{"formula": "La9Al3N2", "sg": "P4/mmm, No. 123", "xc": "r2SCAN", "net moment [μB per atom]": 0.00}
{"formula": "Ag2S3", "sg": "Fdd2", "xc": "r2SCAN", "density [g/cm³]": 4.39, "energy above competing phases [meV/atom]": 85, "cohesive energy [eV/atom]": 2.91}
{"formula": "DyHfN2", "sg": "R-3m, No. 166", "xc": "r2SCAN", "remark": "4f moments left out", "net moment [μB per atom]": 0.00}
{"formula": "(211)-oriented Rb2NiO2 surface", "sg": "I4/mmm, No. 139", "xc": "r2SCAN", "surface energy [J/m²]": 0.28}
{"formula": "(010)-oriented Cu2HgGeTe3S surface", "sg": "Cm, No. 8", "xc": "r2SCAN", "remark": "on the HgGeTeS side of (010), next to Hg and S", "barrier to splitting gaseous H2 in r2SCAN [eV]": 0.926, "transition-state energy for splitting H2 in r2SCAN [eV]": 0.93, "energy of H2's fragments side by side in r2SCAN [eV]": 0.31}
{"formula": "(013)-oriented ZrVMo surface", "sg": "Imma, No. 74", "xc": "r2SCAN", "surface energy [J/m²]": 2.40}
{"formula": "(02-21)-oriented Li2Cu3Zn surface", "sg": "R-3m, No. 166", "xc": "r2SCAN", "surface energy [J/m²]": 1.21}
{"formula": "La8Ag7AuO16", "sg": "P-1, No. 2", "xc": "r²SCANh", "volume [Å³ per atom]": 19.4}
{"formula": "CaGa10O16", "sg": "R3m", "case": "(10-11) surface", "xc": "r2SCAN", "surface energy [J/m²]": 1.13}
{"formula": "ScVO4", "sg": "P2/c", "xc": "r2SCAN", "bulk modulus [GPa]": 158, "measured": "ScVO4 (zircon, I41/amd): bulk modulus = 178 GPa (300 K, high-pressure powder XRD)"}
{"formula": "YPtSn", "sg": "P-62m", "xc": "r2SCAN", "mean energy of a set of vacancies [eV]": 1.67}
{"formula": "MgSnAsP", "sg": "I212121", "xc": "an optimally tuned hybrid (PBE-based, with a spin-orbit correction)", "calculated excess of the least direct gap over the band gap, by the optimally tuned hybrid [eV]": 0.00}
{"formula": "Bi2ZrO5", "sg": "Pnma, No. 62", "xc": "r²SCANh", "energy of formation [eV per atom]": -2.13}
{"formula": "TbScO3", "sg": "Pnma", "xc": "r2SCAN", "energy of formation [eV per atom]": -3.87}
{"formula": "Ca2Ni12P7", "sg": "P-6", "xc": "r2SCAN", "bulk modulus [GPa]": 168}
{"formula": "NaNi2Se2", "sg": "P-3m1, No. 164", "case": "NSP calculation", "xc": "r2SCAN", "calculated band gap [eV]": 0.00}
{"formula": "high-temperature barium metasilicate", "case": "point defect Ga_{Si}", "xc": "r²SCAN, against HSE06's band edges", "defect's acceptor level, above the valence-band top [eV]": 1.81, "defect's deepest level, from the nearer band edge [eV]": 1.81}
{"formula": "Rh3Pd2", "sg": "R-3m", "xc": "RPBE", "remark": "on (0001)", "double layer's capacitance in RPBE [μF/cm²]": 14.9, "potential of zero charge in RPBE [V]": 0.19}
{"formula": "SbSiTe3", "sg": "R-3, No. 148", "xc": "rev-vdW-DF2", "volume [Å³ per atom]": 32.2}
{"formula": "URh3B", "sg": "Pm-3m", "xc": "r2SCAN", "density [g/cm³]": 12.44, "energy above competing phases [meV/atom]": 12, "cohesive energy [eV/atom]": 6.28, "states at Fermi level [per eV per atom]": 0.77}
{"formula": "(001)-oriented ZrMoMn surface", "sg": "Imma, No. 74", "xc": "r2SCAN", "work function [eV]": 3.80}
{"formula": "(001)-oriented MgZnSnO4 surface", "sg": "P4_322, No. 95", "xc": "r2SCAN", "surface energy [J/m²]": 1.29}
{"formula": "Ni5IrIn3PbSn2", "sg": "Pmm2, No. 25", "xc": "r2SCAN", "energy of formation [eV per atom]": -0.15}
{"formula": "PrCo2Ge2", "sg": "I4/mmm, No. 139", "xc": "r2SCAN", "remark": "4f moments left out", "largest atomic moment [μB]": 1.12, "magnetisation [T]": 0.00, "size of the spin polarisation at Fermi level [%]": 0.00, "lead of parallel spins over the best other order [meV per magnetic atom]": -30}